Computed values

r2SCAN+U gives Ca₃Cu₂O₄F₂ (space group I4/mmm) a calculated band gap Eg of 1.24 eV. HSE06 predicts that LiScNpS4 (space group Imma) has a calculated band gap Eg of 2.52 eV. HSE06 gives C11H15ClN4 (space group P21) a calculated band gap Eg of 5.42 eV. r2SCAN predicts that Mg3Pd4Au (space group Pmmm) has a calculated band gap Eg of 0.00 eV. HSE06 gives the lithium gallium oxide LiGaO₂ (space group Pna2₁) a calculated band gap Eg of 5.09 eV. When it is measured, the optical gap is 5.6 eV (at an unstated temperature, on a sample made by ion exchange). HSE06 gives the sodium thulium scandium selenide Na₃TmSc₂Se₆ (space group C2/m) (remark: 4f levels left out) a calculated band gap Eg of 2.36 eV. HSE06 predicts that intermetallic Mg₂Pd₃Sn (space group R3̄m) has a calculated band gap Eg of 0.00 eV. HSE06 predicts that CsGeSbTe₃ (space group P2₁/m) has a calculated band gap Eg of 1.00 eV. r2SCAN gives SiO2 (space group C2/m) a calculated band gap Eg of 6.21 eV. Measurements on SiO2 (phase not stated) find a band gap of 9.0 eV (300 K). HSE06 predicts that the sodium molybdenum fluoride Na₃MoF₇ (space group Cm) has a calculated band gap Eg of 3.85 eV. r2SCAN predicts that ordered Cs₀.₅Rb₁.₅CrO₄ (space group P3̄m1) has a calculated band gap Eg of 3.37 eV. HSE06 gives the cobalt tantalum selenide Co₂Ta₉Se₆ (space group P6̄2m) a calculated band gap Eg of 0.00 eV.